{"formula": "ScHfPtPd", "sg": "F-43m", "xc": "optB86b-vdW", "electronic DOS in a window of about ±0.4 eV centered on the Fermi energy [states/eV per atom]": 0.854}
{"formula": "cubic trimagnesium dinitride", "xc": "LDA", "computed largest spacing between adjacent energy levels near the Fermi level [eV]": 1.564, "computed HOMO-LUMO energy gap ΔEHL [eV]": 1.564, "lab value": "band gap 2.8 eV"}
{"formula": "orthorhombic Hf2 N3 Sr1", "sg": "#71", "case": "neutral Sr vacancy defect (VSr), 30-atom cell, from the pure elements", "xc": "PET-OMat-S (machine-learned potential)", "ΔEf [eV]": 0.85}
{"formula": "orthorhombic In1 N4 Sc1 Y2", "sg": "#25", "xc": "r²SCAN+D3(BJ)", "atomic volume [A^3/atom]": 13.3}
{"formula": "tetragonal Ag2 Mo5", "sg": "#139", "case": "substitutional Cu on the Ag site (CuAg), 1 in 10", "xc": "HSE06", "remark": "doubtful: the cells may differ in a second way, such as a distortion that only some of them made, so their differences needn't come from the stated change", "substitution energy [eV]": -0.81}
{"formula": "triclinic Al21 As9 P10 Si2", "sg": "#1", "case": "close pair", "xc": "r2SCAN", "minimum distance between the two silicon atoms [Å]": 2.874}
{"formula": "Ti2Ag", "sg": "I4/mmm", "case": "Sb substituting for Ti, 1 in 18", "xc": "PBEsol", "substitution energy [eV]": -0.56}
{"formula": "TaSe2", "sg": "Cmce", "xc": "r²SCAN+D3(BJ)", "atomic volume [A^3/atom]": 22.2, "lab value": "TaSe2 (P63/mmc): volume 21.67 Å³/atom (diffraction)"}
{"formula": "tetragonal Cu2 La4 O1(1 0 0)", "sg": "#139", "case": "9.8 Å film", "xc": "SevenNet-0 (machine-learned potential)", "surface formation energy [J/m²]": 0.49}
{"formula": "hexagonal B1 Fe6 Ge2", "sg": "#189", "case": "substitutional Si on the Ge site (SiGe), 1 in 6", "xc": "PBEsol", "substitution energy [eV]": -0.75}
{"formula": "monoclinic Sc1 Si8 Y7", "sg": "#12", "case": "far pair", "xc": "r2SCAN", "minimum distance between the two scandium atoms [Å]": 5.466}
{"formula": "tetragonal Ba1 In2 Pt1 Rh1(1 0 0)", "sg": "#129", "case": "9.3 Å film", "xc": "optB88-vdW", "electronic DOS in a window of about ±0.2 eV centered on the Fermi energy [states/eV per atom]": 0.423}